Computed values

tetragonal ordered Ta₀.₅Nb₀.₅C (#123), periodic 1/1 multilayer; DFT-r2SCAN; formation energy -0.72 eV atom⁻¹
tetragonal ordered Sn₀.₅Ge₀.₂₅Si₀.₂₅ (#115); DFT-r2SCAN (remark: doubtful: the gap is so narrow that the bands may be inverted); mh* (harmonic average over directions) 0.043 mₑ
rhombohedral ordered Ga₀.₂₅Al₀.₇₅N (#166); DFT-PBEsol; volume 8.6 Å3/atom
LiScS2 (R-3m); GW (G0W0@PBE); theoretical E_gap 2.88 eV
α-BeO, pressurized to 20 GPa; DFT-PBEsol; volumetric strain -7.583 %
anti-CdCl2-type Cs2O (R-3m), at 3 GPa; PET-OMAD-S (machine-learned potential) (remark: without LO-TO splitting); highest-frequency Γ mode without LO–TO splitting 293 1/cm
tetragonal ordered Hf₀.₅Ti₀.₅C (#141); DFT-PBEsol; single-crystal elastic constant C33 535.8 GPa; single-crystal elastic constant C44 166.0 GPa; VRH Poisson's ratio 0.210; longitudinal acoustic velocity (polycrystalline average) 7.284 km s⁻¹; transverse wave speed cT in a polycrystalline solid 4.414 km s⁻¹; Debye characteristic temperature from elastic data 650.7 K
SiS2 (P3221); PW91 (remark: doubtful); mh* (harmonic average over directions) 2.926 mₑ
tetragonal HfZr₂CN₂ (#107); MACE-MPA-0 (machine-learned potential); G_VRH 165.0 GPa; VRH Young's modulus 408.8 GPa; single-crystal elastic constant C11 472.1 GPa; single-crystal elastic constant C12 169.0 GPa; single-crystal elastic constant C13 134.2 GPa; single-crystal elastic constant C33 533.4 GPa
T2-MgAl2C2 (P-3m1), at 8 GPa; DFT-PBEsol (remark: without LO-TO splitting); highest-frequency Γ mode without LO–TO splitting 689 1/cm
Nowotny–Juza LiZnAs, (001) biaxial strain, ε∥ = -3%, ε⊥ = 0; HSE06@PBE; theoretical direct band gap 1.859 eV; vs expt.: unstrained LiZnAs (F-43m): band gap = 1.5 eV (direct)
face-centered cubic Pd, pressurized to 4 GPa; DFT-PBEsol; lattice parameter along the a axis 3.851 Å; calculated density 12.38 g/cc; average distance from each atom to its closest neighbor 2.723 Å; minimum first-shell distance around Pd 2.723 Å; maximum first-shell bond length around palladium 2.723 Å; volumetric strain -1.846 %; vs expt.: Pd (Fm-3m) at ambient pressure: density = 12 g/cm³ (near STP); Pd (fcc, Fm-3m) at ambient pressure: a = 3.89 Å (298 K)
c-BAs; DFT-HSE06; theoretical direct band gap 4.139 eV; vs expt.: smallest direct gap = 4.12 eV (zinc blende, 300 K, spectroscopic ellipsometry)
omega-Ti; DFT-r2SCAN; room-temperature resistivity 56.9 μΩ-cm; vs expt.: Ti (α, hcp, P63/mmc): resistivity = 42 μΩ cm (293 K)
hcp Hf (#194), pressurized to 2 GPa; DFT-PBEsol; volumetric strain -1.699 %
trigonal Ni₂Al₃ (#164), in the Pt₂Al₃ lattice; DFT-PBEsol; average distance from each atom to its closest neighbor 2.537 Å; mean Ni-site bond distance (CN = 11) 2.660 Å